InSc2(11-20) (P63/mmc, no. 194), 5.0 Å film by GGA-PBEsol -> work function 3.61 eV
YLaO3 (R32, no. 155), neutral lanthanum antisite on the yttrium site, 40-atom cell, from the pure elements by SevenNet-l3i5 (machine-learned potential) -> formation energy 0.24 eV
Co, (0001)-cut slab, about 14 Å thick, with Ag for the outermost Co by GGA-PBE -> mean distance to the nearest neighbour 2.453 Å, height between the outermost atoms 12.89 Å, distance from a replaced site to the nearest atom of the rest of the film 2.858 Å
CsCl-type ZnTi, neutral zinc antisite on the titanium site, 32-atom cell by GGA-PBEsol -> mean outward shift of the defect site's first shell of neighbours -0.034 Å, largest shift of a host atom 0.040 Å
BaCl2 (P-62m), (10-10) surface, 13.8 Å film by PBE0@PBE -> computed band gap 6.85 eV
Ti3NbC4 (Pmmm, no. 47) by PET-OMAD-S (machine-learned potential) -> shear modulus (Hill average) 161.3 GPa, Young's modulus (Hill average) 397.9 GPa, Poisson's ratio (Hill average) 0.234 [expt.: Ti0.75Nb0.25C (alloy, Fm-3m): Young's modulus 497 GPa (nanoindentation)]
Ga5InP6(010) (Cm, no. 8), 5.8 Å film by GGA-PBEsol -> mean distance to the nearest neighbour 2.354 Å, distance between the film's outermost nuclei 4.597 Å, shortest distance between two atoms 2.327 Å
β-Si3N4, neutral silicon vacancy, 42-atom cell, Si-rich by GGA-PBEsol -> formation energy 11.98 eV
AlSc2N3(10-10) (P-3m1, no. 164), 5.3 Å film by GGA-PBEsol -> ionization potential 4.85 eV
In6As5Sb (Pm, no. 6), selenium at the arsenic position (site 4 of 5), 1 in 10 by r²SCAN+rVV10 -> computed gap between filled and empty levels 0.000 eV
HfRh3 (Pm-3m) by GGA-PBE -> lattice constant a 3.946 Å [expt.: a = 3.916 Å (Cu3Au type)]
Sn2TiSSe5 (Cm, no. 8), free-standing 2D crystal, 1 layer by PBE+D3(BJ) -> mean distance to the nearest neighbour 2.598 Å, height between the outermost atoms 3.214 Å, lattice constant a 3.648 Å, lattice constant b 19.64 Å